First-principles data

[r²SCAN+U+rVV10] LiMnRuBr6 (P312): ferromagnetic stabilization energy relative to the lowest competing magnetic order = -1 meV per magnetic atom
[HSE06+D3] nitrosyl fluoride (Pnma): enthalpy of formation = -0.40 eV/atom
[r²SCAN+rVV10] radium telluride (P6_3/mmc): mass density = 5.10 g/cm3, cohesive energy Ec = 3.89 eV/atom
[DFT-PBE] LaTiO2N (Ima2), no spin: enthalpy of formation = -2.69 eV/atom
[DFT-HSE06] zinc hydroxide (Cm): calculated bandgap energy = 4.63 eV
[r²SCAN+rVV10] TlRh2SbO6 (R-3): decomposition energy (negative if stable) = 31 meV per atom
[r²SCAN linear response, Monte Carlo] NiCoO3 (R3), transition: Curie: Curie temperature from linear response = 248 K
[DFT-r2SCAN] ThFe3B2 (P6/mmm) (remark: the magnetic order is undecided): net magnetic moment μ = 0.00 μ_B/atom
[r²SCAN+rVV10] TlTaS3 (R-3): bulk modulus B0 = 39 GPa
[DFT-PBE] GdZrTl (P63/mmc): net magnetic moment μ = 2.87 μ_B/atom
[DFT-HSE06] BiCuP2Se6 (P-31c): calculated minimum direct band gap = 1.75 eV; vs experiment: band gap 1.2 eV (powder, 295 K, diffuse reflectance)
[r²SCAN+rVV10] scandium oxychloride (R-3m): V/N = 16.2 Å³ per atom